Simulation summary

## BaZnGaSn2 (space group I-4m2, No. 119)
SCAN+rVV10 results
remark: doubtful: it includes the strain energy of another functional's geometry
formation energy: -0.5 eV atom⁻¹

## Cd2HgSe3 (space group Cc, No. 9)
PET-OMat-S+D3(BJ) (machine-learned potential) results
formation energy: -0.4 eV atom⁻¹

## Pt5In (space group C2/m, No. 12)
TPSS results
calculated E_gap: 0.0 eV

## K2MgSiS4 (space group I-42m, No. 121)
GGA-PBEsol results
remark: doubtful
electron effective mass m*: 0.30 m_e

## Ag3AuSe2 (space group R32, No. 155)
r²SCAN results
electron effective mass m*: 0.41 m_e

## La2Pd2O5 (space group P42/m, No. 84), +4.5% shear strain between [001] and [110]
r²SCAN results
calculated E_gap: 1.5 eV

## MgYAlGe2 (space group P3m1, No. 156)
HSE03 results
mean density of states in a window of roughly ±0.2 eV centred on EF: 0.122 states/eV per atom

## Ag2SiS3 (space group Cc, No. 9), -2% uniaxial strain along [010]
GGA-PBEsol results
volume per atom: 20 Å³/atom

## SrCaBi2O6 (space group R3, No. 146)
HSE results
remark: doubtful: it includes the strain energy of another functional's geometry
enthalpy of mixing ΔH_mix from the R3 end members CaBiO3 and SrBiO3: -16.89 meV per atom

## Ag2TeO4 (space group Fddd, No. 70)
GGA-PBEsol results
remark: without LO-TO splitting
top zone-centre optical mode: 722 cm⁻¹

## TiCoS2 (space group P-31m, No. 162)
GGA-PBEsol results
remark: doubtful
magnetic moment per atom: 0.1 Bohr magnetons per atom

## MgY2In (space group Fm-3m, No. 225)
PET-OMAD-S (machine-learned potential) results
formation energy: -0.4 eV atom⁻¹

## delafossite PdCoO2 (space group R-3m), +2.4% biaxial strain in the (0001) plane
HSE results
volume per atom: 11 Å³/atom

## AgZnSn (space group F-43m, No. 216)
rev-vdW-DF2 results
volume per atom: 22 Å³/atom

## SrNiAuCd (space group R3m, No. 160)
GGA-PBEsol results
remark: without LO-TO splitting
top zone-centre optical mode: 197 cm⁻¹

## LiAlI4 (space group I-4, No. 82)
r²SCAN results
calculated lowest direct band-gap energy E_dir: 4.300 eV

## MgPb2Sn2Te5 (space group Imm2, No. 44)
GGA-PBEsol results
remark: doubtful: the gap is so narrow that the bands may be inverted
electron effective mass m*: 0.21 m_e

## Sn3S3Se2Te (space group P3m1)
HSE results
calculated E_gap: 0.0 eV

## SnCd2SSe2 (space group P3m1, No. 156)
r²SCAN results
formation energy: -0.6 eV atom⁻¹

## BSe (space group R-3m, No. 166)
LDA (VWN) results
calculated E_gap: 1.6 eV

## NiO (space group R-3m), -2% uniaxial strain along [1-100]
PET-OMat-S (machine-learned potential) results
volume per atom: 9 Å³/atom
experimental value: unstrained NiO (Fm-3m): volume = 9.12 Å³/atom (diffraction)

## NaAlTe2 (space group R-3m, No. 166)
PBEsol on HSE06 bands + spin-orbit coupling results
orientation-averaged electron mobility at 300 K: 143.2 cm²/(V s)
in-plane (basal) electron mobility at 300 K: 169.2 cm²/(V s)
electron mobility (∥ c, 300 K): 91.09 cm²/(V s)
μp at 300 K (isotropic average): 23.87 cm²/(V s)
hole mobility perpendicular to the c axis at 300 K: 33.65 cm²/(V s)
300 K hole mobility along the crystallographic c axis: 4.320 cm²/(V s)

## ScAlN2 (space group P3m1, No. 156), -2.4% biaxial strain in the (0001) plane
r²SCAN results
remark: without LO-TO splitting
top zone-centre optical mode: 796 cm⁻¹

## Rb4Br3I (space group Cmmm, No. 65)
PET-MAD-S 1.6 (machine-learned potential) results
volume per atom: 44 Å³/atom

## HfTi2GeO8 (space group C2/m, No. 12)
r²SCAN results
formation energy: -3.1 eV atom⁻¹

## WTiMoS6 (space group P3m1, No. 156)
LDA results
remark: doubtful: it includes the strain energy of another functional's geometry
formation energy: -1.1 eV atom⁻¹

## IrPtAl2 (space group P4/mmm, No. 123)
optB88-vdW results
Debye temperature from elastic constants: 359.8 K

## SiBr4 (space group I-42m, No. 121), at 1 GPa
evGW@r²SCAN results
calculated E_gap: 7.6 eV

## SiAsS (space group P-1, No. 2)
GLLB-SC results
directionally averaged hole effective mass (harmonic mean): 1.297 m_e

## Nb8Cu3Ag (space group I4mm, No. 107)
GGA-PBEsol results
polycrystalline P-wave velocity: 4.994 km s⁻¹
transverse sound velocity vt of the polycrystalline aggregate: 1.951 km s⁻¹
Debye temperature from elastic constants: 260.7 K

## Ag2MgGeSe2Te2 (space group C2, No. 5)
HSE results
calculated lowest direct band-gap energy E_dir: 1.004 eV
directionally averaged hole effective mass (harmonic mean): 0.304 m_e

## ZnHg3SSeTe2 (space group Cm, No. 8)
PET-OMAD-S (machine-learned potential) results
K0: 48 GPa